Rb3Au3Cl8 (C2/c): calculated and measured properties

Volume. Experiment gives 29.27 Å³/atom (diffraction). Calculations give 27.51 Å³/atom with r2SCAN+rVV10.